Computed values

crystal & space group & system & method & remark & calculated band gap [eV] & measured \\
\hline
GeSe$_{2}$ & - & (110) slab, ca. 7 Å thick, outermost selenium exchanged for sulfur & HSE & - & 0.0 & - \\
cuprite-type Ag$_{2}$O & - & (111) slab, t$_{film}$ = 8.2 Å & GGA-PBEsol & - & 0.6 & bulk Ag2O (Pn-3m): band gap = 1.2 eV (approximate value) \\
chalcopyrite AgGaS2 & I-42d & - & HSE06@PBE & - & 1.9 & band gap = 2.75 eV (chalcopyrite) \\
GeSb2SeTe3 & R3m & sheet, 2 layers & LDA (VWN) & - & 0.0 & - \\
InGaS2 & P-3m1 & - & PBE+D3 & - & 1.1 & - \\
ZrTiN2 & P-6m2 & (11-20) surface, 9.2 Å film & LDA & - & 0.0 & - \\
Ti2NbN3 & C2/m & (100) surface, 12.9 Å film & GGA-PBE & - & 0.0 & - \\
low quartz (SiO$_{2}$) & - & (0001) slab, t$_{film}$ = 7.3 Å & HSE06@PBE & - & 5.5 & bulk SiO2 (quartz, P3121): band gap = 9.0 eV (approximate) \\
Pb$_{2}$SnSe$_{3}$ & Immm & (100) slab, t$_{film}$ = 4.3 Å & r²SCAN & - & 1.7 & Pb2SnSe3 (alloy, Fm-3m): band gap = 0.1 eV (film, doped, 2 K, infrared Landau-level magneto-spectroscopy) \\
Sc$_{3}$In$_{2}$N$_{5}$ & Immm & - & LDA & - & 1.0 & - \\
BiSbSeTe$_{2}$ & Pm & - & GGA-PBE & - & 0.3 & - \\
InAlPAs & R3m & (11$\bar{2}$0) slab, t$_{film}$ = 12.4 Å & r²SCAN & - & 1.4 & - \\
BiSbSe2Te & R-3m & sheet, 1 layer & TPSS & - & 1.0 & bulk BiSbSe2Te (phase not stated): band gap = 0.3 eV (single crystal, approximate, bulk gap of topological insulator) \\
NbOBrI & C2 & sheet, 1 layer & HSE06@PBE & - & 1.6 & - \\
high-pressure rhombohedral KO$_{3}$Cl & - & - & HSE06@PBE & - & 6.7 & KO3Cl (P21/m): band gap = 8.0 eV (reflection and photoemission yield spectra) \\
Ti2GeO6 & C222 & - & AM05 & - & 3.8 & - \\
dhcp Co & - & (0001) slab, t$_{film}$ = 4.0 Å & GGA-PBEsol & - & 0.0 & bulk Co (A1, Fm-3m): band gap = 0 eV (metallic, no gap) \\
rock-salt InTe & - & (001) slab, t$_{film}$ = 18.9 Å & revPBE & - & 0.0 & bulk InTe (tetragonal TlSe-type, I4/mcm): band gap = 0.4 eV (77 K, scanning tunnelling spectroscopy) \\
NbN & - & (10$\bar{1}$0) slab, ca. 8 Å thick, outermost niobium exchanged for tantalum & r2SCAN+SOC & - & 0.0 & - \\
ZrSnTe$_{4}$ & P2/m & - & r2SCAN+rVV10 & - & 0.0 & - \\
NaLiTaNbO6 & R3 & - & LDA & - & 3.2 & - \\
HfZr$_{3}$O$_{8}$ & I$\bar{4}$2m & - & GGA-PBEsol & doubtful & 4.1 & - \\
SnGeSi$_{6}$O$_{16}$ & C2 & - & HSE06@PBE & - & 6.0 & - \\
HfTiC & R3m & - & GGA-PBEsol & - & 0.0 & - \\
Hf3Ge2 & P4/mbm & (100) surface, 3.6 Å film & GGA-PBE & - & 0.0 & bulk Hf3Ge2 (P4/mbm): band gap = 0 eV (metallic, no gap) \\
InGa2Al2As5 & Cm & - & HSE06@PBE & - & 1.2 & - \\
La$_{2}$LuScO$_{6}$ & R3 & - & GGA-PBEsol & - & 3.5 & - \\
chalcopyrite InGaP$_{2}$ & - & (110) slab, t$_{film}$ = 8.0 Å & GGA-PBEsol & - & 1.2 & bulk InGaP2 (phase not stated): band gap = 1.8 eV \\
Cd$_{5}$SSe$_{2}$Te$_{2}$ & R3m & (11$\bar{2}$0) slab, t$_{film}$ = 6.7 Å & GGA-PBE & - & 1.4 & - \\
SrPbTe$_{2}$ & R$\bar{3}$m & - & HSE06@PBE & - & 2.1 & - \\
Ru$_{2}$Ir & - & (0001) slab, around 13 Å thick, {111} surface in the parent cubic setting, substitutional Co on the outermost Ru sites & GGA-PBEsol & - & 0.0 & - \\
LaYTa$_{2}$O$_{8}$ & C2 & - & HSE06@PBE & - & 5.9 & - \\